We ran PBEsol on SMoO6 (P4212) and found that its mean atomic volume is 14 Å3/atom. In experiments on SMoO6 (C2/c), the volume is 14.08 Å³/atom (153 K, diffraction).
We ran PBEsol on HfTi₃Si₈ (Pmm2, no. 25) and found that its mean atomic volume is 14 Å3/atom.
We ran MACE-MPA-0 (machine-learned potential) on BaSrTi₂Se₆ (P4/mmm, no. 123) (2 GPa) and found that its mean atomic volume is 25 Å3/atom.
We ran WC on MnFe3Ni3Co (Pmm2) (at 6 GPa) and found that its DOS within ~0.4 eV of EF is 1.161 states/eV per atom, its spin polarisation near the Fermi level is -30.62 % and its highest spin magnetic moment among all atomic sites is 2.815 μ_B.
When Eu2STe (P4/mmm) (-1% uniaxial strain along [001]) is calculated with PBE, the lattice parameter along the a axis is 4.400 Å, the length of lattice vector c is 6.169 Å, the mass density is 6.445 g/cm³, the ⟨dNN⟩ is 3.085 Å, the shortest center-to-vertex distance in the Te coordination polyhedron is 3.085 Å and the d_max from Te to its first coordination shell is 3.111 Å.
When TiCu (P4/nmm, no. 129) (biaxially strained by -1.5% in the (001) plane) is calculated with LDA, the lowest optical phonon frequency at Γ (imaginary shown as negative) is 195.5 cm^-1.
We ran PBEsol on nickel selenide (NiSe) (F-43m, no. 216) (lattice fixed to that of CuSe) and found that its magnetic moment per atom is 0.0 Bohr magnetons per atom.
When Mg₄PbSiO₈ (F-43m, no. 216) (biaxially strained by +1% in the (111) plane) is calculated with PBE (remark: doubtful), the hole effective mass (harmonic mean over directions) is 3.126 m₀.
When NaLiTaNbO₆ (R3, no. 146) (uniaxial [1-100] strain of +1%) is calculated with PBE (remark: doubtful), the hole effective mass (harmonic mean over directions) is 3.193 m₀.
When rock salt nickel oxide is calculated with PBEsol (remark: not the ground state; doubtful; without LO-TO splitting), the highest-frequency Γ mode without LO–TO splitting is 337 cm^-1. Measurements on NiO (Fm-3m) find a highest zone-centre phonon of 399 cm⁻¹ (at room temperature, by infrared reflectivity, on a single crystal).
We ran r2SCAN+rVV10 on Nb₂CN (Imm2, no. 44) (biaxially strained by +1.5% in the (001) plane) and found that its DOS within ~0.2 eV of EF is 0.529 states/eV per atom and its mean Fermi speed is 3.394 10⁵ m/s.
When KLaIrO₄ (I4mm, no. 107) is calculated with BLYP, the DOS within ~0.2 eV of EF is 0.551 states/eV per atom.
We ran MACE-MPA-0 (machine-learned potential) on K₂TaVO₆ (Fm-3m, no. 225) and found that its mean atomic volume is 12 Å3/atom.
We ran PBEsol on NaAgLu₂O₄ (I-4m2, no. 119) (remark: doubtful) and found that its ⟨dNN⟩ is 2.217 Å.
When AlGaAs₂ (P-4m2, no. 115) is calculated with PBEsol, the lattice parameter along the a axis is 4.015 Å, the length of lattice vector c is 16.98 Å, the mass density is 4.488 g/cm³, the ⟨dNN⟩ is 2.455 Å, the shortest center-to-vertex distance in the Ga coordination polyhedron is 2.453 Å and the d_max from Ga to its first coordination shell is 2.456 Å.
We ran EAM (force field) on CoAg2Cu (Pmm2) (at 6 GPa) and found that its mean atomic volume is 14 Å3/atom.